{"formula": "CoAuAs", "sg": "P-62m, hexagonal", "case": "at 5 GPa", "xc": "PBEsol", "mean atomic volume [Å³ per atom]": 14.5}
{"formula": "ordered Pt2Ge0.75Si0.25", "sg": "Pmm2, orthorhombic", "xc": "MACE-MPA-0 (machine-learned potential)", "remark": "doubtful: it relaxed to a cell whose proportions differ from the given one's by over 8%", "mean atomic volume [Å³ per atom]": 15.5}
{"formula": "Ga3PAs2", "sg": "Cc, monoclinic", "case": "+0.75% biaxial strain in the (010) plane", "xc": "LDA", "mean atomic volume [Å³ per atom]": 21.8}
{"formula": "NiCo4V3Si4", "sg": "Pm, monoclinic", "xc": "PET-OMat-S (machine-learned potential)", "mean atomic volume [Å³ per atom]": 11.9}
{"formula": "ordered W0.5Mo0.5SSe", "sg": "P-6m2, hexagonal", "xc": "GFN1-xTB (tight binding)", "remark": "doubtful: it relaxed to a cell whose proportions differ from the given one's by over 8%", "mean atomic volume [Å³ per atom]": 18.2}
{"formula": "SiO2", "sg": "I4_1/amd, tetragonal", "xc": "optB88-vdW", "mean atomic volume [Å³ per atom]": 8.8, "observed": "SiO2 (P3221): volume = 12.58 Å³/atom (298 K, diffraction)"}
{"formula": "Ge2SiC", "sg": "Cm", "case": "+3% uniaxial strain along [001]", "xc": "GFN1-xTB (tight binding)", "mean atomic volume [Å³ per atom]": 17.5}
{"formula": "SnCdF6", "sg": "R-3, rhombohedral", "xc": "PBE", "mean atomic volume [Å³ per atom]": 16.7, "observed": "volume = 15.06 Å³/atom (diffraction)"}
{"formula": "rutile SnO2", "sg": "P42/mnm", "xc": "MACE-MPA-0 (machine-learned potential)", "mean atomic volume [Å³ per atom]": 12.5, "observed": "volume = 11.92 Å³/atom (diffraction)"}
{"formula": "B31 RhGe", "xc": "MACE-MPA-0 (machine-learned potential)", "mean atomic volume [Å³ per atom]": 15.5, "observed": "volume = 15.01 Å³/atom (diffraction)"}
{"formula": "cubic GeS", "sg": "Fm-3m, cubic", "xc": "r2SCAN", "mean atomic volume [Å³ per atom]": 19.5, "observed": "GeS (Pnma): volume = 20.54 Å³/atom (diffraction)"}
{"formula": "DyFe2SiC", "sg": "Cmcm", "xc": "PBE", "mean atomic volume [Å³ per atom]": 13.2}
{"formula": "NiPtV", "sg": "Imm2, orthorhombic", "case": "-2% uniaxial strain along [100]", "xc": "PBEsol", "mean atomic volume [Å³ per atom]": 12.5}
{"formula": "MoHf5C4", "sg": "P-3m1, trigonal", "case": "at 4 GPa", "xc": "PBEsol", "mean atomic volume [Å³ per atom]": 14.0}
{"formula": "SnHfSi2O8", "sg": "Cmmm, orthorhombic", "xc": "PET-MAD-S 1.6+D3(BJ) (machine-learned potential)", "mean atomic volume [Å³ per atom]": 9.9}
{"formula": "MnFe3", "sg": "P4/mmm", "xc": "MACE-MPA-0 (machine-learned potential)", "mean atomic volume [Å³ per atom]": 11.5}
{"formula": "ordered Sc0.8In0.2N", "sg": "R-3m, rhombohedral", "case": "+0.8% biaxial strain in the (0001) plane", "xc": "MACE-MPA-0 (machine-learned potential)", "mean atomic volume [Å³ per atom]": 11.9}
{"formula": "PtCu", "sg": "P4mm", "case": "-3% uniaxial strain along [100]", "xc": "LDA", "mean atomic volume [Å³ per atom]": 12.9}
{"formula": "HgPbSe2", "sg": "R-3m, rhombohedral", "xc": "PET-MAD-S 1.6 (machine-learned potential)", "mean atomic volume [Å³ per atom]": 26.5}
{"formula": "ordered Hf0.5Zr0.5TaSi2", "sg": "Pmm2, orthorhombic", "case": "+1% biaxial strain in the (001) plane", "xc": "SevenNet-l3i5 (machine-learned potential)", "remark": "doubtful: it relaxed to a cell whose proportions differ from the given one's by over 8%", "mean atomic volume [Å³ per atom]": 17.9}
{"formula": "zincblende AlAs", "sg": "F-43m, cubic", "xc": "PBE+D3", "mean atomic volume [Å³ per atom]": 23.1, "observed": "volume = 22.67 Å³/atom (diffraction)"}
{"formula": "beta-pyrochlore Os2CsO6", "xc": "r2SCAN", "mean atomic volume [Å³ per atom]": 14.7}
{"formula": "sinoite (Si2N2O)", "xc": "LDA", "mean atomic volume [Å³ per atom]": 11.6, "observed": "volume = 11.70 Å³/atom (diffraction)"}
{"formula": "Co8Ta3Ti", "sg": "P3m1, trigonal", "case": "-1.5% uniaxial strain along [0001]", "xc": "LDA", "mean atomic volume [Å³ per atom]": 11.7}